| Crystal | Space group | Case | Method | Remark | Result | measured |
|---|---|---|---|---|---|---|
| ordered GaSb0.25P0.75 | P-43m | - | PBEsol | - | ΔEf -0.27 eV/atom | - |
| Na3InF6 | Fm-3m | at 10 GPa | LDA | - | average volume per atom 12.5 Å³ per atom | - |
| beta-HgS | F-43m | - | PBE | doubtful: it includes the strain energy of another functional's geometry | ΔEf -0.18 eV/atom | formation enthalpy = -53.6 kJ/mol (metacinnabar, 298.15 K) |
| ScYAl2N4 | Pm | - | WC | - | calculated E_gap 2.28 eV | - |
| ordered Hg0.25Mg0.75S0.75Se0.25 | P3m1 | - | PBEsol+SOC | doubtful: it includes the strain energy of another functional's geometry | ΔEf -1.05 eV/atom | - |
| CoSnO3 | R-3 | - | PBEsol | not the ground state | average volume per atom 11.2 Å³ per atom | - |
| HfZrNbN3 | I4mm | - | PBE | - | average volume per atom 11.6 Å³ per atom | - |
| HgMg5Te6 | Cm | - | SCAN | doubtful: it includes the strain energy of another functional's geometry | ΔEf -0.85 eV/atom | - |
| Ti3C2Si | P63/mmc | under biaxial strain of +0.8% in the (0001) plane | MACE-MPA-0 (machine-learned potential) | - | average volume per atom 12.2 Å³ per atom | unstrained Ti3C2Si (P63/mmc): volume = 11.89 Å³/atom (diffraction) |
| Pd4InGa | P-6m2 | - | MACE-MPA-0 (machine-learned potential) | - | B0 133 GPa | - |
| ScGaN2 | R-3m | - | PET-OMAD-S (machine-learned potential) | - | G_VRH 97.45 GPa; VRH Young's modulus 254.6 GPa; second-order elastic constant C11 424.5 GPa; second-order elastic constant C12 143.2 GPa; second-order elastic constant C13 106.8 GPa; second-order elastic constant C33 412.9 GPa | - |
| Re2SSe3 | P-3m1 | - | LDA | - | average DOS within approximately ±0.4 eV of the Fermi level 0.685 states/eV per atom | - |
| sodium hydroxide (NaOH) | Pbcm | under biaxial strain of +1.5% in the (010) plane | PBEsol | - | conduction-band effective mass 0.43 m0 | - |
| Fe7CoPdNi5 | P4mm | under biaxial strain of -0.5% in the (001) plane | PBEsol | - | lattice strain perpendicular to the (001) planes 0.567 % | - |
| Ta3Mg | Pm-3n | - | PBE | - | average volume per atom 18.5 Å³ per atom | - |
| Fe3In2 | R-3m | under biaxial strain of +1% in the (0001) plane | PBEsol | - | lattice strain perpendicular to the (0001) planes -0.454 % | - |
| GaAl2N3 | P3m1 | +1% uniaxial strain along [0001] | PBEsol | - | cell parameter a 3.119 Å; cell length c 7.727 Å; mass per unit volume 4.227 g/cm3; average nearest-neighbor distance ⟨dNN⟩ 1.908 Å; shortest bond length from Al to its first coordination sphere 1.898 Å; maximum distance from Al to its first-shell neighbors 1.909 Å | - |
| NbTiSe3Te | P3m1 | +1.5% biaxial strain in the (0001) plane | LDA+SOC | - | calculated E_gap 0.00 eV | - |
| Sn2SbS2Br3 | Cmc21 | - | rev-vdW-DF2 | - | conduction-band effective mass 0.34 m0 | - |
| bismuth vanadate (BiVO4) | P-4m2 | - | PBE | - | average volume per atom 12.4 Å³ per atom | BiVO4 (Pbcn): volume = 13.51 Å³/atom (diffraction) |
| Mo2SSe3 | - | sheet, +4% uniaxial strain along a shortest lattice vector | Stillinger-Weber (force field) | - | strain energy per atom 14.33 meV/atom; uniaxial membrane stress (negative in compression) 3.638 N/m | - |
| ordered Hf0.5Zr0.5O2 | R-3m | pressure: 6 GPa | PBEsol | without LO-TO splitting | maximum zone-center phonon frequency (no LO-TO splitting) 607 cm-1 | - |
| PdNiGe2 | P21/m | +3% biaxial strain in the (001) plane | SevenNet-l3i5 (machine-learned potential) | - | average volume per atom 15.4 Å³ per atom | - |
| MoCo3 | Pm-3m | on the lattice of NbCo3 | PBEsol | - | average DOS within approximately ±0.2 eV of the Fermi level 0.836 states/eV per atom; mean magnitude of the group velocity on the Fermi surface 2.363 10⁵ m/s; spin polarization P close to the Fermi level -8.26 %; G_VRH 140.8 GPa; VRH Young's modulus 353.7 GPa; second-order elastic constant C11 382.5 GPa | - |
| ordered PbHgS1.5Se0.5 | P3m1 | pressure: 3 GPa | PBEsol | doubtful: the gap is so narrow that the bands may be inverted | conduction-band effective mass 0.13 m0 | - |
| γ-Ge3N4 | Fd-3m | - | PET-MAD-S 1.6+D3(BJ) (machine-learned potential) | - | B0 241 GPa | bulk modulus = 254 GPa (room-temperature compression curve) |
| TaVO5 | P21/m | +4.5% shear, axes [100] and [010] | SCAN | - | directionally averaged hole effective mass (harmonic mean) 2.510 m0 | - |
| fluorite-type SiO2 | Fm-3m | - | PET-OMAD-S (machine-learned potential) | - | energy per atom referenced to the P212121 structure 1127 meV/atom | - |
| Li2VNbO6 | R3 | - | PET-MAD-S 1.6 (machine-learned potential) | without LO-TO splitting | maximum zone-center phonon frequency (no LO-TO splitting) 889 cm-1 | - |
| SrCa2F6 | P-3m1 | -1.2% biaxial strain in the (0001) plane | PBE | - | average volume per atom 14.8 Å³ per atom | - |
| nickel(II) sulfide (NiS) | Fm-3m | +1% equibiaxial strain in (001), other strain components zero | WC | - | total density of states (TDOS) at EF 0.668 states/eV per atom; mean magnitude of the group velocity on the Fermi surface 6.823 10⁵ m/s | - |
| MoSeTe | P-6m2 | - | LDA (VWN) | - | directionally averaged hole effective mass (harmonic mean) 0.769 m0 | - |